Calculated properties

Experimentally, SrMg3SiN4 (I41/a) has a = 11.495, c = 13.512 Å (293 K, diffraction). According to GGA-PBE, SrMg$_{3}$SiN$_{4}$ (No. 88) has a lattice parameter a of 11.619 angstrom and a c lattice constant of 13.639 angstrom.

When LaOBr (P4/nmm) is measured, a = 4.145, c = 7.359 Å (diffraction). At the GGA-PBEsol level, LaOBr (No. 129) shows a lattice parameter a of 4.111 angstrom and a c lattice constant of 7.356 angstrom.

Experiment gives Ti2SnC (P63/mmc) a = 3.163, c = 13.679 Å (211 MAX phase). According to GGA-PBE, Ti$_{2}$SnC MAX phase has a lattice parameter a of 3.174 angstrom and a c lattice constant of 13.806 angstrom.

In the lab, K2Hg(CN)4 (Fd-3m) shows a = 12.79 Å (H1_1 (spinel type), diffraction). According to revTPSS, K$_{2}$Hg(CN)$_{4}$ (No. 227) has a lattice parameter a of 13.023 angstrom.

In the lab, Sb2S3 (Pnma) shows a = 11.282, b = 3.83, c = 11.225 Å (diffraction, on the paper's own axes). At the optB86b-vdW level, stibnite Sb$_{2}$S$_{3}$ (No. 62) shows a lattice parameter a of 11.365 angstrom, a length of lattice vector b of 3.865 angstrom and a c lattice constant of 11.081 angstrom.

Experiment gives BaNiF4 (Cmc21) a = 4.159, b = 14.492, c = 5.808 Å (296 K, diffraction, on the paper's own axes). At the r²SCAN level, BaNiF$_{4}$ (No. 36) shows a lattice parameter a of 4.162 angstrom, a length of lattice vector b of 14.416 angstrom and a c lattice constant of 5.785 angstrom.

Measurements on BaZn2As2 (Pnma) find a = 10.01, b = 4.246, c = 10.91 Å (diffraction, on the paper's own axes). According to r²SCAN+D4, alpha-BaZn$_{2}$As$_{2}$ has a lattice parameter a of 9.980 angstrom, a length of lattice vector b of 4.231 angstrom and a c lattice constant of 10.839 angstrom.

Experiment gives Na3Si17 (Fd-3m) a = 14.712 Å (clathrate-II, 300 K, synchrotron powder XRD). According to revPBE+D3, Na3Si17 (Fd-3m) has a lattice parameter a of 14.560 angstrom.

In experiments on YbCl2 (Pbca), a = 6.7, b = 13.18, c = 6.96 Å (diffraction, on the paper's own axes). At the HSEsol level, YbCl2 (Pbca) shows a lattice parameter a of 6.640 angstrom, a length of lattice vector b of 13.021 angstrom and a c lattice constant of 6.880 angstrom.

Experimentally, MgNi3C (Pm-3m) has a = 3.812 Å (cubic anti-perovskite). According to vdW-DF-cx, MgNi$_{3}$C (No. 221) has a lattice parameter a of 3.786 angstrom.

In experiments on Gd (P63/mmc), a = 3.634, c = 5.781 Å (α, hP2, 298 K). At the HSE06 level, hcp Gd (P63/mmc) shows a lattice parameter a of 3.674 angstrom and a c lattice constant of 5.945 angstrom.

Experiment gives Dy (P63/mmc) a = 3.59, c = 5.651 Å (hcp). At the revPBE level, alpha-Dy shows a lattice parameter a of 3.661 angstrom and a c lattice constant of 5.685 angstrom.

As measured, BeH2 (Ibam) has a = 4.16, b = 9.082, c = 7.707 Å (diffraction, on the paper's own axes). At the HSE06 level, α-BeH$_{2}$ (No. 72) shows a lattice parameter a of 4.127 angstrom, a length of lattice vector b of 8.926 angstrom and a c lattice constant of 7.621 angstrom.

When CsCeCdSe3 (Cmcm) is measured, a = 4.388, b = 15.758, c = 11.424 Å (153 K, diffraction, on the paper's own axes). At the r²SCAN+rVV10 level, CsCeCdSe$_{3}$ (No. 63) shows a lattice parameter a of 4.396 angstrom, a length of lattice vector b of 15.705 angstrom and a c lattice constant of 11.422 angstrom.

Measurements on RbY(TeO3)2 (Pnma) find a = 13.728, b = 6.041, c = 8.632 Å (298 K, diffraction, on the paper's own axes). At the BLYP level, RbY(TeO$_{3}$)$_{2}$ (No. 62) shows a lattice parameter a of 14.394 angstrom, a length of lattice vector b of 6.143 angstrom and a c lattice constant of 9.366 angstrom.

Experimentally, Lu5Ge3 (P63/mcm) has a = 8.24, c = 6.17 Å (hexagonal). According to r²SCAN, Lu5Ge3 (P63/mcm) has a lattice parameter a of 8.240 angstrom and a c lattice constant of 6.187 angstrom.

When GdAl2 (Fd-3m) is measured, a = 7.906 Å (Cu2Mg type). According to HSE06+D3, C15 GdAl$_{2}$ has a lattice parameter a of 7.758 angstrom.

When CdIn2S4 (Fd-3m) is measured, a = 10.819 Å (spinel). At the r²SCAN+rVV10 level, CdIn$_{2}$S$_{4}$ (No. 227) shows a lattice parameter a of 10.872 angstrom.

In the lab, Fe3Al (Fm-3m) shows a = 5.78 Å (DO3, quoted for 25-35 at.% Al). According to r²SCAN+rVV10, D03-ordered Fe$_{3}$Al has a lattice parameter a of 5.767 angstrom.

Experimentally, NiS (P63/mmc) has a = 3.439, c = 5.348 Å (NiAs type, form stable above 485 C). According to OFR2, alpha-NiS has a lattice parameter a of 3.415 angstrom and a c lattice constant of 5.154 angstrom.

As measured, ZrNi5 (F-43m) has a = 6.71 Å (powder X-ray diffraction). At the HSE06 level, AuBe5-type ZrNi$_{5}$ shows a lattice parameter a of 6.686 angstrom.

At the GGA-PBEsol level, HfAg (P4/nmm) shows a lattice parameter a of 3.398 angstrom and a c lattice constant of 6.521 angstrom.

As measured, Cd (P63/mmc) has a = 2.979, c = 5.618 Å (distorted hcp, 299 K). At the r²SCAN0 level, hcp Cd shows a lattice parameter a of 2.977 angstrom and a c lattice constant of 5.644 angstrom.

At the LDA level, Na$_{2}$Zn$_{3}$(SeO$_{3}$)$_{4}$ (No. 15) shows a lattice parameter a of 11.740 angstrom, a length of lattice vector b of 6.544 angstrom, a c lattice constant of 14.422 angstrom and a β angle of 90.80 deg.

In the lab, Sr3(PO4)2 (R-3m) shows a = 5.389, c = 19.79 Å (rhombohedral, hexagonal axes). According to rVV10, palmierite-type Sr$_{3}$(PO$_{4}$)$_{2}$ has a lattice parameter a of 5.434 angstrom and a c lattice constant of 19.941 angstrom.

When Ag2GeS3 (Cmc21) is measured, a = 11.79, b = 7.075, c = 6.342 Å (powder XRD refinement, on the paper's own axes). According to r²SCAN-L, Ag$_{2}$GeS$_{3}$ (No. 36) has a lattice parameter a of 11.812 angstrom, a length of lattice vector b of 7.106 angstrom and a c lattice constant of 6.465 angstrom.

As measured, WB (I41/amd) has a = 3.13, c = 16.96 Å (Bg). At the HSEsol level, α-WB (No. 141) shows a lattice parameter a of 3.107 angstrom and a c lattice constant of 16.794 angstrom.

Measurements on Ba3GeS5 (Pnma) find a = 12.053, b = 9.55, c = 8.598 Å (296 K, diffraction, on the paper's own axes). At the LDA level, Ba$_{3}$GeS$_{5}$ (No. 62) shows a lattice parameter a of 11.710 angstrom, a length of lattice vector b of 9.419 angstrom and a c lattice constant of 8.399 angstrom.

Experimentally, BaIrO3 (Pm-3m) has a = 4.101 Å (diffraction). At the optB88-vdW level, cubic perovskite BaIrO$_{3}$ shows a lattice parameter a of 4.053 angstrom.

Experimentally, Na3WO4Cl (P4/nmm) has a = 7.518, c = 5.36 Å (293 K, diffraction). According to revPBE+D3, Na3WO4Cl (P4/nmm) (remark: D3 may have made this false) has a lattice parameter a of 7.523 angstrom and a c lattice constant of 5.328 angstrom.

In experiments on NaAlGe (P4/nmm), a = 4.163, c = 7.415 Å (anti-PbFCl type, single crystal, single-crystal XRD). According to BLYP, NaAlGe (No. 129) has a lattice parameter a of 4.264 angstrom and a c lattice constant of 7.489 angstrom.

When ZrCl4 (P2/c) is measured, a = 6.361, b = 7.407, c = 6.256 Å (X-ray diffraction, on the paper's own axes). At the BEEF-vdW level, ZrCl$_{4}$ (No. 13) shows a lattice parameter a of 6.576 angstrom, a length of lattice vector b of 7.742 angstrom, a c lattice constant of 6.375 angstrom and a β angle of 108.57 deg.